Computed values

When monoclinic La₂YLuO₆ (Pm) is calculated with r²SCANh, the calculated VBM–CBM gap is 5.25 eV.
We ran SevenNet-l3i5 (machine-learned potential) on tetragonal Fe₃Pt₂ (P4/mmm) and found that its second-order elastic constant C44 is 37.31 GPa, its Poisson's ratio (Voigt–Reuss–Hill average) is 0.285, its isotropic aggregate VP is 3.031 km/s, its isotropic aggregate VS is 1.661 km/s and its Debye temperature ΘD from the average sound velocity is 231.5 K.
When cubic PtSn (Pm3̄m) (using the CoSn cell parameters) is calculated with DFT-PBEsol, the calculated VBM–CBM gap is 0.00 eV. Experimentally, unstrained PtSn (B8_1, P63/mmc) has a band gap of 0 eV (a metal, no gap).
We ran DFT (LDA) on monoclinic Pb₂SnO₃ (P2₁/m) (remark: doubtful: the gap is so narrow that the bands may be inverted) and found that its orientationally averaged effective hole mass (harmonic average) is 1.264 m0.
We ran DFT-PBE on monoclinic V₂FeNiSb₈ (P2/m) and found that its maximum local spin moment is 1.750 μ_B.
When CuAu-type copper indium disulfide (+2% uniaxial deformation along [100]) is calculated with DFT-PBEsol, the strain energy Es is 1.902 meV per atom and the uniaxial stress σ (positive in tension) is 1.574 GPa.
We ran MACE-MPA-0 (machine-learned potential) on TiNbGe2 (Cmmm) (at 7.5 GPa) and found that its volume per atom is 15.8 Å³/atom.
We ran DFT-PBEsol on MnZnAsF (P3m1) (at 6 GPa) and found that its average DOS within approximately ±0.2 eV of the Fermi level is 0.365 states/eV per atom, its ⟨vF⟩ is 3.510 10⁵ m/s, its DOS spin polarization near EF is -42.13 % and its maximum local spin moment is 4.036 μ_B.
We ran DFT-PBE on zinc-blende GaP (F-43m) and found that its calculated direct gap Eg,dir is 2.074 eV. Measurements on GaP (F-43m) find a smallest direct gap of 2.77 eV (298 K, spectroscopic ellipsometry).
When NiCoAl2 (P4/mmm) (on the lattice of RhCoAl2) is calculated with DFT-PBE, the average nearest-neighbor distance is 2.530 Å and the average nearest-neighbor distance at the 14-coordinate Ni site is 2.718 Å.
When trigonal InGa₂NAs₂ (P3m1) is calculated with DFT-PBEsol, the ρ is 5.682 g/cm^3, the average nearest-neighbor distance is 2.256 Å, the cell length a is 3.825 Å, the c is 9.643 Å and the average nearest-neighbor distance at the 4-coordinate N site is 2.178 Å.
When otavite (cadmium(II) carbonate) is calculated with revPBE, the volume per atom is 12.4 Å³/atom. When it is measured, the volume is 11.39 Å³/atom (diffraction).